Calculated properties

Cu$_{3}$NbSe$_{2}$S$_{2}$ (space group Cmm2) was studied in HSE06, where its electronic permittivity equals 5.89, its refractive index equals 2.43, its birefringence equals 0.043, its reflectance below the gap equals 0.173 and its electronic polarisability equals 25.6 Å³ per formula unit. Within HSE06, Y2(SO4)3 (space group R-3c) is found to have an electronic permittivity of 2.25, a refractive index of 1.50, a birefringence of 0.015, a reflectance below the gap of 0.040 and an electronic polarisability of 20.4 Å³ per formula unit. Cu$_{2}$UO$_{2}$(PO$_{4}$)$_{2}$ (space group C2/m) was studied in HSE06, where its electronic permittivity equals 3.14, its refractive index equals 1.77, its birefringence equals 0.099, its reflectance below the gap equals 0.078 and its electronic polarisability equals 19.5 Å³ per formula unit. Within HSE06, chalcopyrite InGaP$_{2}$ is found to have an electronic permittivity of 9.10, a refractive index of 3.02, a birefringence of 0.022, a reflectance below the gap of 0.252 and an electronic polarisability of 15.9 Å³ per formula unit. CsNdCdTe3 (space group Cmcm) was studied in r²SCAN and r²SCAN+rVV10, where its electronic permittivity equals 6.15, its ionic permittivity equals 5.90, its refractive index equals 2.48, its birefringence equals 0.408, its reflectance below the gap equals 0.181 and its electronic polarisability equals 34.7 Å³ per formula unit. TlVO$_{2}$(SO$_{4}$)·3H$_{2}$O (space group P2$_{1}$) was studied in r2SCAN, where its electronic permittivity equals 3.00, its ionic permittivity equals 5.64, its refractive index equals 1.73, its birefringence equals 0.063, its reflectance below the gap equals 0.072 and its electronic polarisability equals 18.5 Å³ per formula unit. Within r2SCAN, SrSn(PO$_{4}$)$_{2}$ (space group C2/c) is found to have an electronic permittivity of 2.76, an ionic permittivity of 4.96, a refractive index of 1.66, a birefringence of 0.017, a reflectance below the gap of 0.062 and an electronic polarisability of 14.2 Å³ per formula unit. Within r²SCAN+U and HSE06, TiV$_{2}$O$_{6}$ (space group C2/m) (remark: has imaginary modes) is found to have an electronic permittivity of 4.96, a refractive index of 2.23, a birefringence of 0.126, a reflectance below the gap of 0.145, an electronic polarisability of 15.3 Å³ per formula unit and a highest polar longitudinal frequency of 1076 cm-1. Li$_{3}$SbO$_{4}$ (space group P2/c) was studied in r2SCAN, where its electronic permittivity equals 3.28, its ionic permittivity equals 9.55, its refractive index equals 1.81, its birefringence equals 0.109, its reflectance below the gap equals 0.083 and its electronic polarisability equals 7.76 Å³ per formula unit. BaTiGeO$_{5}$ (space group C2/c) was studied in r2SCAN (remark: has imaginary modes), where its electronic permittivity equals 4.48, its refractive index equals 2.12, its birefringence equals 0.217, its reflectance below the gap equals 0.128, its electronic polarisability equals 14.0 Å³ per formula unit and its highest polar longitudinal frequency equals 806 cm-1. Cs3NpO4(OH)2·3H2O (space group C2/c) was studied in r2SCAN, where its electronic permittivity equals 2.73, its ionic permittivity equals 4.61, its refractive index equals 1.65, its birefringence equals 0.073, its reflectance below the gap equals 0.060 and its electronic polarisability equals 25.3 Å³ per formula unit. A-Nd$_{2}$O$_{3}$ was studied in r2SCAN, where its electronic permittivity equals 4.39, its ionic permittivity equals 16.0, its refractive index equals 2.10, its birefringence equals 0.036, its reflectance below the gap equals 0.125 and its electronic polarisability equals 9.81 Å³ per formula unit. Experiment gives Nd2O3 (P-3m1) a refractive index of 1.95 (at 2000 nm). Cs$_{2}$Ag$_{2}$ZrTe$_{4}$ (space group C222) was studied in HSE06, where its electronic permittivity equals 5.48, its refractive index equals 2.34, its birefringence equals 0.142, its reflectance below the gap equals 0.161 and its electronic polarisability equals 46.6 Å³ per formula unit. Within r²SCAN and r²SCAN+rVV10, ErAgP2Se6 (space group P-31c) is found to have an electronic permittivity of 6.92, an ionic permittivity of 4.39, a refractive index of 2.63, a birefringence of 0.464, a reflectance below the gap of 0.202 and an electronic polarisability of 39.9 Å³ per formula unit. Within HSE06, Ag$_{2}$GeSiS$_{4}$ (space group Pmn2$_{1}$) is found to have an electronic permittivity of 6.72, a refractive index of 2.59, a birefringence of 0.487, a reflectance below the gap of 0.197 and an electronic polarisability of 27.3 Å³ per formula unit. rhombohedral SbI3 (space group R-3) was studied in HSE06, where its electronic permittivity equals 6.62, its refractive index equals 2.57, its birefringence equals 0.363, its reflectance below the gap equals 0.194 and its electronic polarisability equals 25.6 Å³ per formula unit. Measurements on it find an electronic permittivity of 4.4 (along c), a refractive index of 2.78 (at 589 nm, 298 K) and a size of the birefringence of 0.46 (single crystal, at 700 nm, 295 K, uniaxial negative). Within HSE06, Ag$_{6}$BiF$_{12}$ (space group P$\bar{1}$) is found to have an electronic permittivity of 4.68, a refractive index of 2.16, a birefringence of 0.438, a reflectance below the gap of 0.135 and an electronic polarisability of 38.4 Å³ per formula unit. Within HSE06, Bi$_{3}$TiSbO$_{9}$ (space group P2$_{1}$) is found to have an electronic permittivity of 5.27, a refractive index of 2.29, a birefringence of 0.061, a reflectance below the gap of 0.154 and an electronic polarisability of 26.2 Å³ per formula unit. Within HSE06, Ca2Bi2O7 (space group Imma) is found to have an electronic permittivity of 4.40, a refractive index of 2.10, a birefringence of 0.062, a reflectance below the gap of 0.125 and an electronic polarisability of 19.7 Å³ per formula unit. Within HSE06, MgNiO$_{2}$ (space group P4/mmm) is found to have an electronic permittivity of 4.08, a refractive index of 2.02, a birefringence of 0.006, a reflectance below the gap of 0.114 and an electronic polarisability of 4.44 Å³ per formula unit. Sr$_{2}$PdO$_{3}$ (space group Immm) was studied in r2SCAN (remark: has imaginary modes), where its electronic permittivity equals 5.07, its refractive index equals 2.25, its birefringence equals 0.296, its reflectance below the gap equals 0.148, its electronic polarisability equals 12.4 Å³ per formula unit and its highest polar longitudinal frequency equals 724 cm-1. Within r2SCAN, YBi$_{3}$V$_{4}$O$_{16}$ (space group C222) is found to have an electronic permittivity of 4.99, an ionic permittivity of 28.6, a refractive index of 2.23, a birefringence of 0.292, a reflectance below the gap of 0.145 and an electronic polarisability of 46.0 Å³ per formula unit. Within r2SCAN, stillwellite-type CaBPO$_{5}$ (remark: has imaginary modes) is found to have an electronic permittivity of 2.79, a refractive index of 1.67, a birefringence of 0.011, a reflectance below the gap of 0.063, an electronic polarisability of 7.59 Å³ per formula unit and a highest polar longitudinal frequency of 1278 cm-1. Within r²SCAN and r²SCAN+rVV10, Ba$_{5}$OSe$_{4}$ (space group I4) is found to have an electronic permittivity of 4.71, an ionic permittivity of 25.7, a refractive index of 2.17, a birefringence of 0.005, a reflectance below the gap of 0.136 and an electronic polarisability of 43.9 Å³ per formula unit.